DFT results

At the PBE+U level, tetragonal Na3MgCo2F9 (No. 123) shows a mean atomic volume of 12.9 Å^3/atom.

At the revPBE level, hexagonal TaC (tantalum monocarbide) (No. 194) (starting prototype: NiAs) shows a mean density of states in a window of roughly ±0.2 eV centred on E_F of 0.412 states/eV per atom, a G_VRH of 176.5 GPa, a VRH Young's modulus of 441.8 GPa and a total energy with respect to the NaCl-type structure of 341.7 meV/atom. In the lab, TaC (B1, Fm-3m) shows a shear modulus of 220 GPa (300 K). In the lab, TaC (Fm-3m) shows a Young's modulus of 560 GPa.

According to optB88-vdW, tetragonal NaPbAs (No. 131) has a mean density of states in a window of roughly ±0.2 eV centred on E_F of 0.275 states/eV per atom.

At the DFT (PBEsol) level, rhombohedral Li16TaNbP8O (No. 146) (+0.5% (0001) biaxial strain) shows a mean atomic volume of 15.8 Å^3/atom.

At the PBE+D4 level, CsCl-type CsAu (Pm-3m) shows a mean atomic volume of 40.1 Å^3/atom. As measured, it has a volume of 38.71 Å³/atom (diffraction).

At the DFT (LDA) level, a sheet of GaS shows an ionization potential of 6.30 eV.

At the HSE06@PBE level, antifluorite disodium selenide (No. 225) (-1% uniaxial deformation along [001]) shows a calculated direct gap E_g,dir of 2.854 eV.

At the PET-OMAD-S (machine-learned potential) level, Y3Sc2AlN6 (P3m1) shows a G_VRH of 120.2 GPa, a VRH Young's modulus of 296.3 GPa, a C11 of 344.2 GPa, a C12 of 119.5 GPa, a C13 of 88.30 GPa and a C33 of 378.8 GPa.

According to PET-MAD-S 1.6 (machine-learned potential), orthorhombic WMo6 (No. 69) (-3% biaxial strain in (010), no Poisson relaxation) has a strain energy of 39.19 meV/atom and an average in-plane stress (tensile positive) of -13.77 GPa.

At the PBE+D3(BJ) level, NbAsI (P3m1) shows a ΔE_f of -0.31 eV/atom.

According to MACE-MPA-0 (machine-learned potential), tetragonal YPtSn2 (No. 123) has a ΔE_f of -0.62 eV/atom.

At the SevenNet-0 (machine-learned potential) level, hexagonal HfWN2 (No. 187) shows a C44 of 52.29 GPa, a Poisson's ratio (Voigt–Reuss–Hill average) of 0.382, an isotropic aggregate V_P of 4.946 km/s, a transverse elastic wave velocity in the polycrystal of 2.161 km/s and a Debye temperature from elastic wave velocities of 333.6 K.

At the PET-MAD-S 1.6 (machine-learned potential) level, β-MoGe2 (I4/mmm) (+0.5% biaxial strain in the (001) plane) (remark: without LO-TO splitting) shows a highest optical phonon frequency at Γ of 253 1/cm.

According to DFT (PBEsol), stannite Cu2MnSnS4 (I-42m) (+1.5% biaxial strain in the (001) plane, other dimensions held) (remark: doubtful) has a strain energy of 4.345 meV/atom.

According to DFT (LDA), tetragonal Ta2Si (ditantalum silicide) (No. 140) (+2% (100) biaxial strain) (remark: without LO-TO splitting) has a highest optical phonon frequency at Γ of 416 1/cm.

At the DFT (r2SCAN) level, Hf4ZrCN4 (Imm2) (-1.6% biaxial strain in the (001) plane) shows a cell length a of 3.170 Å, a lattice parameter b of 4.477 Å, a lattice parameter c of 16.27 Å, a calculated density of 12.56 g/cm3, an average nearest-neighbor distance of 2.234 Å and a minimum distance from C to its nearest neighbors of 2.229 Å.